Compound, Symmetry, System, measured, Method, Remark, Result
HgK2Te, "Fm-3m, no. 225", -, -, PBEsol, -, electron band mass 0.32 m_0
K2TlInI4, P2/m, -, -, r2SCAN+rVV10, -, mean atomic volume 43 Å³/atom
KIF2, "P6_3/mmc, no. 194", -, -, r2SCAN, -, formation energy -2.0 eV atom⁻¹
Pd8VTi, "P4/m, no. 83", -, -, MS-PBEl, doubtful: it includes the strain energy of another functional's geometry, formation energy -0.4 eV atom⁻¹
InLaF6, "Fm-3m, no. 225", -, -, PBEsol, -, electron band mass 0.83 m_0
Ta2AgLiS6, "R3, no. 146", -, -, HSE06, -, computed bandgap 1.5 eV
MnLaSi, "P4/nmm, no. 129", -, -, rVV10, -, mean atomic volume 21 Å³/atom
Cd4S2SeTe, Amm2, -, -, HSE06, -, electron band mass 0.13 m_0
BaAlSiF, P4/nmm, -, -, PBEsol, -, second-order elastic constant C44 38.25 GPa; isotropic Poisson ratio (VRH) 0.260; polycrystalline longitudinal elastic wave velocity v_l 4.793 km s⁻¹; transverse sound velocity v_t of the polycrystalline aggregate 2.731 km s⁻¹; θ_D from elastic constants 326.9 K
BiZnCa, "I4/mmm, no. 139", -, -, HSE12+SOC, -, N(E) within ~0.2 eV of E_F 0.215 states/eV per atom
ScCeSi, "I4/mmm, no. 139", -, "ScCeSi (P-1): ordered moment = 1.51 μB (for Ce, 1.5 K, neutron powder diffraction)", r2SCAN+SOC, -, N(E) within ~0.2 eV of E_F 1.970 states/eV per atom; maximum site-projected spin moment 1.054 Bohr magnetons; largest orbital moment magnitude on any atom 0.264 Bohr magnetons
GaIn3S4Te2, "P1, no. 1", -, -, DD-RSH-CAM, -, computed bandgap 2.6 eV
NiNb3, "Pm-3n, no. 223", -, -, r2SCAN, -, wavenumber of the lowest-lying optical phonon at the Brillouin zone centre (negative if imaginary) 119.6 cm^-1
NbCuO3, "C2/m, no. 12", -1.5% biaxial strain in the (100) plane, -, r2SCAN, doubtful, ε(0) 19
AlNiMoTa, "F-43m, no. 216", -, -, PET-OMat-S (machine-learned potential), without LO-TO splitting, top zone-centre optical mode 290 cm^-1
InYSe3, "P2_1/m, no. 11", -, -, rev-vdW-DF2, -, hole eff. mass (directional harmonic avg.) 0.405 m_0
Mg3CdS4, P-43m, -2.25% uniaxial strain along [001], -, PBEsol, -, mean atomic volume 23 Å³/atom
AuFeF6, "R-3, no. 148", -1.6% biaxial strain in the (10-10) plane, -, r2SCAN+rVV10, -, computed bandgap 1.3 eV
In4N3As, "P3m1, no. 156", -, -, PBEsol, -, mean atomic volume 18 Å³/atom
ZrTi3C4, Cmmm, -, -, HSE06, -, N(E) within ~0.2 eV of E_F 0.095 states/eV per atom
BeCd2SeTe2, "Imm2, no. 44", -, -, PBEsol, without LO-TO splitting, top zone-centre optical mode 435 cm^-1
cubic NbC, -, +0.75% uniaxial strain along [111], "unstrained NbC (Fm-3m): band gap = 0 eV (a metal, no gap)", BEEF-vdW, -, computed bandgap 0.0 eV
Al3NiMn2, "P4/mmm, no. 123", -, -, r2SCAN, doubtful, G_H 88.04 GPa; E_Hill 212.9 GPa; second-order elastic constant C11 242.0 GPa; second-order elastic constant C12 34.98 GPa; second-order elastic constant C13 96.60 GPa; second-order elastic constant C33 160.9 GPa
Cu2Si, "Fm-3m, no. 225", -, -, PET-OMat-S (machine-learned potential), -, bulk modulus B_0 115 GPa
AlMnGe, "I4mm, no. 107", on the lattice of MnAlSi, -, LDA, -, wavenumber of the lowest-lying optical phonon at the Brillouin zone centre (negative if imaginary) 265.8 cm^-1
SnTi3, "Pm-3n, no. 223", -, -, HSE06, "doubtful: the average over energy may be far from the value at the Fermi level itself, and can even change the other way", N(E) within ~0.2 eV of E_F 1.280 states/eV per atom
HgPb3Se3Te, R3m, at 6 GPa, -, r2SCAN, -, mean atomic volume 25 Å³/atom
MgCsSbBr6, "P312, no. 149", at 3 GPa, -, HISS, without LO-TO splitting, top zone-centre optical mode 273 cm^-1
RhFeBaP2, "I-4m2, no. 119", -0.5% uniaxial strain along [001], -, r2SCAN, without LO-TO splitting, top zone-centre optical mode 401 cm^-1
PdTa2Sb3, "P-4m2, no. 115", -, -, PBEsol, -, second-order elastic constant C33 247.8 GPa; second-order elastic constant C44 59.34 GPa; isotropic Poisson ratio (VRH) 0.313; polycrystalline longitudinal elastic wave velocity v_l 4.447 km s⁻¹; transverse sound velocity v_t of the polycrystalline aggregate 2.319 km s⁻¹; θ_D from elastic constants 285.1 K
Zr4N3, "R-3m, no. 166", -, -, PET-MAD-S 1.6 (machine-learned potential), doubtful: the cell is unstable against strain in DFT, second-order elastic constant C44 91.75 GPa; isotropic Poisson ratio (VRH) 0.246; polycrystalline longitudinal elastic wave velocity v_l 6.609 km s⁻¹; transverse sound velocity v_t of the polycrystalline aggregate 3.834 km s⁻¹; θ_D from elastic constants 523.4 K
LaSeF, R-3m, -, -, WC, -, electron band mass 0.91 m_0